AlInN2 (space group P3m1), +1.5% strain applied along the [0001] axis
functional: GGA-PBEsol
lattice parameter a: 3.302 Å
c lattice constant: 11.01 Å
crystallographic density Dx: 5.425 g cm⁻³
nearest-neighbor distance averaged over all atoms: 1.980 Å
minimum distance from Al to its nearest neighbors: 1.881 Å
d_max from Al to its first coordination shell: 1.989 Å

hexagonal GaN, -2.4% strain applied along the [1-100] axis
functional: GGA-PBEsol
remark: without LO-TO splitting
top zone-centre optical mode: 684 cm-1
experiment: unstrained GaN (P63mc): highest zone-centre phonon 692 cm⁻¹ (300 K, inelastic x-ray scattering)

SnGeSi2O8 (space group Imm2), +1% biaxial strain in the (001) plane
functional: GGA-PBEsol
lattice parameter a: 6.225 Å
unit-cell parameter b: 6.378 Å
c lattice constant: 5.726 Å
crystallographic density Dx: 5.486 g cm⁻³
nearest-neighbor distance averaged over all atoms: 1.807 Å
minimum distance from O to its nearest neighbors: 1.755 Å

Li6O2ClI (space group P4/mmm)
functional: PBE+D3(BJ)
average volume per atom: 13 Å³/atom